Calculated properties

BaLaScTaO6 (No. 216) | DFT-r2SCAN | volume 13.6 Å³/atom
Pu2C3-type La2C3 (2 1 1) surface | DFT-r2SCAN | surface energy 0.90 J/m2
SrBrF5 (No. 11) | PBE0 | volume 19.6 Å³/atom
orthorhombic Bi2MoO6 | r²SCAN+U | magnetic moment 0.00 μB/atom
lutetium molybdenum oxide (Lu2MoO6) (No. 13), temperature: 300 | r²SCAN+U | lattice thermal conductivity along c at 300 K by the Boltzmann equation in r2SCAN+U 4.28 W/(m K)
GeTe (0 1 0) surface (No. 36) | r²SCAN+D4 | ionization potential 4.46 eV
iron nickel silicide (FeNiSi4) (No. 123) | DFT-r2SCAN | bulk modulus 187 GPa
MgSi(BO3)2 (No. 148), temperature: 300 | DFT-r2SCAN | lattice thermal conductivity in its best direction at 300 K by the Boltzmann equation in r2SCAN 29.86 W/(m K) | mean lattice thermal conductivity with one isotope of each element at 300 K by the Boltzmann equation in r2SCAN 26.21 W/(m K) | share of the heat-carrying phonons' scattering that is by four-phonon collisions at 300 K by the Boltzmann equation in r2SCAN 3.6 % | free path beyond which half of the heat is carried at 300 K by the Boltzmann equation in r2SCAN 38.8 nm | lattice thermal conductivity along a at 300 K by the Boltzmann equation in r2SCAN 29.86 W/(m K) | lattice thermal conductivity along b at 300 K by the Boltzmann equation in r2SCAN 29.86 W/(m K)
kyawthuite (BiSbO4), (1 0 0)-oriented surface | DFT-r2SCAN | ionization potential 5.63 eV
rubidium copper tantalum telluride (Rb2CuTaTe4) (No. 70) | DFT-r2SCAN | bulk modulus 16 GPa
Mg4FeS5 (R-3m) | DFT-r2SCAN | bulk modulus 82 GPa
Pd2ZnAl (Fm-3m), spin-orbit: if heavy | DFT-r2SCAN | phonon-limited resistivity at 300 K along the best direction in r2SCAN, with any correction for spin-orbit coupling 7.20 μΩ cm | ratio of the highest to the lowest resistivity by direction in r2SCAN, with any correction for spin-orbit coupling 1.00 | phonon-limited resistivity at 77 K by Ziman's formula in r2SCAN, with any correction for spin-orbit coupling 1.40 μΩ cm | rise of the phonon-limited resistivity with temperature at 300 K in r2SCAN, with any correction for spin-orbit coupling 0.351 % per K | Drude lifetime of the electrons at 300 K in r2SCAN, with any correction for spin-orbit coupling 9.8 fs | plasma energy in r2SCAN, with any correction for spin-orbit coupling 8.34 eV
strontium titanium oxide (SrTi2O5) (No. 63) | DFT-r2SCAN | static dielectric constant 65.8
Y4CON2 (No. 166) | DFT-r2SCAN | magnetic moment 0.02 μB/atom
intermetallic MnCo3 (No. 65) | DFT-r2SCAN | magnetic moment 2.27 μB/atom [lab value: Co0.75Mn0.25 (alloy, Fm-3m): saturation moment per atom = 0.5 μB (magnetisation)]
orpiment (As2S3) | r²SCAN+rVV10 | magnetic moment 0.00 μB/atom
BaNd2PtO5 (P4/mbm), temperature: 300 | Boltzmann equation in PET-OMat, on a structure that the potential relaxed and DFT didn't | mean lattice thermal conductivity at 300 K by the Boltzmann equation in a learned potential 2.27 W/(m K) | lattice thermal conductivity in its best direction at 300 K by the Boltzmann equation in a learned potential 2.64 W/(m K) | lattice thermal conductivity in its worst direction at 300 K by the Boltzmann equation in a learned potential 2.09 W/(m K) | ratio of the best direction's lattice thermal conductivity to the worst's at 300 K by the Boltzmann equation in a learned potential 1.26 | mean lattice thermal conductivity with one isotope of each element at 300 K by the Boltzmann equation in a learned potential 2.28 W/(m K) | mean width of the phonons, as a share of their frequency, at 300 K by the Boltzmann equation in a learned potential 3.95 %
titanium niobium telluride (TiNbTe4) (No. 10) | r²SCAN+rVV10 | magnetic moment 0.00 μB/atom
vanadium sulfide (VS) (No. 194) | DFT-r2SCAN | density 4.38 g/cm³ | energy above competing phases -88 meV/atom [lab value: density = 4.89 g/cm³ (hexagonal, theoretical density)]
FeCo3 (Fm-3m) | DFT-r2SCAN | formation energy -0.08 eV/atom
OsAl (Pm-3m) | a learned potential, quasi-harmonic to first order, on a structure that the potential relaxed and DFT didn't | mean linear thermal expansion at 300 K by a learned potential 7.2 10⁻⁶/K | mean linear thermal expansion from 300 to 1000 K by a learned potential 7.8 10⁻⁶/K | mean Grüneisen parameter at 300 K by a learned potential 1.92 | thermal pressure coefficient at 300 K by a learned potential 5.27 MPa/K | thermal expansion along a at 300 K by a learned potential 7.2 10⁻⁶/K | thermal expansion along b at 300 K by a learned potential 7.2 10⁻⁶/K
MoRe5B2 (Amm2) | time-dependent r²SCAN | main peak of electron energy loss by TDDFT 28.3 eV
strontium magnesium zinc oxide (SrMgZn2O4) (No. 31) | DFT-r2SCAN | electronic permittivity 3.60 | lowest optical vibration at Γ 81 cm⁻¹ | highest vibration at Γ, with the longitudinal shift 629 cm⁻¹ | mean frequency of the polar vibrations 299 cm⁻¹
Ti4TeO11 (No. 2), temperature: 300 | DFT-HSE06 | lattice thermal conductivity along c at 300 K by the Boltzmann equation in HSE06 2.76 W/(m K)
copper gold oxide (CuAuO2) (No. 14), temperature: 300 | r²SCAN+U | lattice thermal conductivity in its best direction at 300 K by the Boltzmann equation in r2SCAN+U 15.15 W/(m K) | mean lattice thermal conductivity with one isotope of each element at 300 K by the Boltzmann equation in r2SCAN+U 11.75 W/(m K) | share of the heat-carrying phonons' scattering that is by four-phonon collisions at 300 K by the Boltzmann equation in r2SCAN+U 18.2 % | free path beyond which half of the heat is carried at 300 K by the Boltzmann equation in r2SCAN+U 24.0 nm | lattice thermal conductivity along a at 300 K by the Boltzmann equation in r2SCAN+U 9.41 W/(m K) | lattice thermal conductivity along b at 300 K by the Boltzmann equation in r2SCAN+U 10.26 W/(m K)
(B3P4H16)(BF4) (No. 11) | r²SCAN+rVV10 | bulk modulus 11 GPa
Mo4Te5Se3 (Cm) | r²SCAN+rVV10 | magnetic moment 0.00 μB/atom
SnGeSi4 (No. 10) | DFT-r2SCAN | magnetic moment 0.00 μB/atom
cesium barium phosphide (CsBaP) (No. 60) | r²SCAN+rVV10 | formation energy -0.89 eV/atom
Li5BaYCdBiSb3 (No. 156) | DFT-HSE06 | computed band gap 0.61 eV
chromium manganese arsenide (Cr2Mn3As3) (No. 139) | DFT-r2SCAN | density 6.06 g/cm³ | energy above competing phases 59 meV/atom | cohesive energy 3.47 eV/atom | states at Fermi level 0.32 per eV per atom
perovskite NaSbO3 (Pnma), temperature: 300, bands: hse06, carriers: electrons, doping: 19 | derived from HSE06 and from r²SCAN's bands fitted to HSE06's (with spin-orbit coupling) | computed band gap with spin-orbit coupling 3.02 eV [lab value: NaSbO3 (ilmenite, R-3): band gap = 3.6 eV]